Simulation summary

crystal & space group & system & theory & remark & result & observed \\
\hline
α-titanium & P63/mmc, No. 194 & - & MACE-MPA-0 (machine-learned potential) & - & mean atomic volume 17.3 Å³ per atom & volume = 17.66 Å³/atom (diffraction) \\
SiGeC6 & P-4m2 & 1 + 1 superlattice & DFT-PBE & - & effective mass of electrons 0.50 mₑ & - \\
CdZnHf & Pma2, No. 28 & 2 + 2 superlattice & DFT-PBEsol & - & density 10.96 g/cm^3; average distance from each atom to its closest neighbor 2.741 angstrom; lattice parameter a 5.365 angstrom; lattice parameter b 7.528 angstrom; c-axis lattice parameter 5.348 angstrom; mean separation ⟨d⟩ between zinc and its 6 closest neighbors 2.634 angstrom & - \\
FeMnNi2 & P-6m2, No. 187 & 1 + 1 superlattice & SevenNet-l3i5 (machine-learned potential) & - & heat of formation -0.01 eV atom⁻¹ & - \\
Ti2NbVSi3Pd & Pmm2 & 1 + 1 superlattice & optB86b-vdW & doubtful: it includes the strain energy of another functional's geometry & heat of formation -0.47 eV atom⁻¹ & - \\
RuFeBi2O6 & R3, No. 146 & 1 + 1 superlattice & DFT (r2SCAN) & - & magnetic moment per atom 0.49 μB/atom & - \\
BiScO3 (bismuth scandium oxide) & R3m, No. 160 & - & DFT (r2SCAN) & doubtful: it includes the strain energy of another functional's geometry & heat of formation -2.56 eV atom⁻¹ & - \\
Mo4NbTaTi2 & P2/m, No. 10 & 1 + 1 superlattice & DFT-PBE & - & mean atomic volume 16.4 Å³ per atom & - \\
MoSTe & - & sheet, two layers, turned 180°, S over Te & PBE+D3(BJ) & - & interlayer binding energy Eb of the two sheets 0.384 J/m² & - \\
PtTiSi2 & Pmn21, No. 31 & - & PET-OMAD-S (machine-learned potential) & - & heat of formation -0.65 eV atom⁻¹ & - \\
rutile hafnium(IV) oxide & P42/mnm, No. 136 & - & DFT-PBE & doubtful: it includes the strain energy of another functional's geometry & heat of formation -3.53 eV atom⁻¹ & HfO2 (phase not stated): formation enthalpy = -3.8469 eV/atom (298 K) \\
SnBiSbS4 & - & sheet, two layers, turned 180°, S over a deeper S & PBE0@PBE & doubtful & conduction band minimum below the vacuum level 4.79 eV & - \\
ordered NbAs0.5P0.5 & Pmn21, No. 31 & 2 + 2 superlattice & DFT-PBEsol & - & density 7.421 g/cm^3; average distance from each atom to its closest neighbor 2.536 angstrom; lattice parameter a 3.376 angstrom; lattice parameter b 6.781 angstrom; c-axis lattice parameter 11.40 angstrom; mean separation ⟨d⟩ between phosphorus and its 6 closest neighbors 2.525 angstrom & - \\
PbSi2Ge3 & Imm2, No. 44 & - & SCAN & doubtful: it includes the strain energy of another functional's geometry & heat of formation 0.13 eV atom⁻¹ & - \\
SbGaSe2S & - & sheet, two layers, parallel, Se over Se & HSEsol & doubtful & IP 5.61 eV & - \\
NbTaScLaO8 & Cm, No. 8 & 2 + 2 superlattice & HSE06+D3(BJ)-ATM & - & calculated band gap 4.38 eV & - \\